Calculated properties

Task: estimate the GGA-PBEsol result for intermetallic WMoNiAl [F-43m, No. 216] (lattice fixed to that of TaMoNiAl) (remark: without LO-TO splitting).
Answer: highest Γ-point phonon frequency 297 cm^-1

Q: What does r²SCAN give for delafossite ScCuO<sub>2</sub> [R-3m, No. 166] (-3.6% uniaxial strain parallel to [0001])?
A: The ΔE vs. the undeformed cell is 16.97 meV/atom and the σ<sub>uniaxial</sub> (tensile > 0) is -11.47 GPa.

Q: What does vdW-DF3-opt2 give for intermetallic YNi<sub>3</sub>Cu<sub>2</sub> [P6/mmm, No. 191] (+1.5% equibiaxial strain in (0001))?
A: The DOS within ~0.2 eV of E<sub>F</sub> is 0.706 states/eV per atom, the ΔE vs. the undeformed cell is 4.165 meV/atom and the average in-plane stress (tensile positive) is 3.820 GPa.

Task: estimate the DFT-LDA result for SrMg4Sc [F-43m] (+2.4% uniaxial strain along [110], other dimensions held).
Answer: theoretical band gap 0.0 eV

Task: estimate the rSCAN result for GaAlB<sub>2</sub>Sb<sub>4</sub> [Amm2, No. 38] (remark: doubtful: it includes the strain energy of another functional's geometry).
Answer: E<sub>f</sub> 0.2 eV/atom

Task: estimate the r²SCAN result for the calcium nitride Ca<sub>3</sub>N<sub>2</sub> [P-3m1, No. 164] (remark: without LO-TO splitting).
Answer: highest Γ-point phonon frequency 418 cm^-1

Task: estimate the MACE-MPA-0 (machine-learned potential) result for intermetallic TaPd<sub>2</sub> [Cmcm, No. 63] (+1.6% equibiaxial strain in (001)) (remark: doubtful).
Answer: lowest q = 0 optical phonon frequency ν<sub>opt</sub> (minus sign if imaginary) 117.7 cm^-1

Task: estimate the SCAN+rVV10 result for NbIO4F2 [P1].
Answer: cell volume per atom 14 A^3/atom

Q: What does GGA-PBEsol give for the sodium lanthanum tin oxide NaLaSnO<sub>4</sub> [P4/nmm, No. 129]?
A: The incompressibility is 107 GPa.

Q: What does r²SCAN give for intermetallic Pt<sub>3</sub>Ag [P4/mmm, No. 123]?
A: The cell volume per atom is 16 A^3/atom.
When Pt3Ag (Pm-3m) is measured, the volume is 14.83 Å³/atom (diffraction).

Q: What does HISS+SOC give for the tungsten vanadium nitride W<sub>3</sub>VN<sub>4</sub> [Pm, No. 6]?
A: The DOS within ~0.2 eV of E<sub>F</sub> is 0.286 states/eV per atom.

Q: What does r²SCAN give for RbLiTeI<sub>6</sub> [P312, No. 149] (remark: without LO-TO splitting)?
A: The highest Γ-point phonon frequency is 217 cm^-1.

Task: estimate the PBEsol+D3(BJ) result for Rb2Li2CaZnSe4 [C222].
Answer: theoretical E<sub>g</sub> (direct) 2.464 eV

Q: What does r²SCAN give for the calcium cadmium zinc telluride CaCd<sub>2</sub>Zn<sub>2</sub>Te<sub>5</sub> [R3m, No. 160] (-1.5% uniaxial strain parallel to [0001]) (remark: without LO-TO splitting)?
A: The highest Γ-point phonon frequency is 235 cm^-1.

Q: What does GGA-PBEsol give for the zinc sulfide ZnS [P3m1, No. 156] (biaxially strained by +2% in the (11-20) plane, cell otherwise fixed)?
A: The static dielectric constant κ is 9.
Experiment gives unstrained ZnS (phase not stated) a static permittivity of 8.7 (polycrystal, static (0 Hz)).

Q: What does r2SCAN+D4 give for LiTlS [P3m1] (remark: without LO-TO splitting)?
A: The highest Γ-point phonon frequency is 381 cm^-1.

Q: What does r2SCAN+rVV10+SOC give for the lanthanum rhodium germanide LaRhGe<sub>3</sub> [I4mm, No. 107]?
A: The DOS within ~0.2 eV of E<sub>F</sub> is 0.314 states/eV per atom.

Task: estimate the rev-vdW-DF2 result for Ti4SiCN2 [Pmm2] (remark: doubtful: the average over energy may be far from the value at the Fermi level itself, and can even change the other way).
Answer: DOS within ~0.2 eV of E<sub>F</sub> 0.458 states/eV per atom

Q: What does r2SCAN-L give for the gold rhodium oxide AuRhO<sub>2</sub> [P6<sub>3</sub>/mmc, No. 194]?
A: The electron effective mass is 0.54 mₑ.

Task: estimate the HSE result for the silver lithium indium selenide AgLiIn<sub>2</sub>Se<sub>4</sub> [I-4, No. 82].
Answer: E<sub>f</sub> -0.8 eV/atom

Q: What does r²SCAN give for LaTaN<sub>2</sub>O [Ima2, No. 46]?
A: The electron effective mass is 0.44 mₑ.

Task: estimate the M11-L result for intermetallic Zr<sub>2</sub>Al [I4/mcm, No. 140] (+3% uniaxial strain parallel to [100]).
Answer: DOS within ~0.2 eV of E<sub>F</sub> 1.060 states/eV per atom

Q: What does SevenNet-0 (machine-learned potential) give for Ga3AlN3As [Pm] (+1.2% biaxial strain in the (001) plane)?
A: The ΔE vs. the undeformed cell is 1.581 meV/atom and the average in-plane stress (tensile positive) is 1.565 GPa.

Q: What does r²SCAN give for the titanium molybdenum aluminum nitride Ti<sub>2</sub>MoAlN<sub>2</sub> [Imm2, No. 44] (at 8 GPa)?
A: The theoretical band gap is 0.0 eV.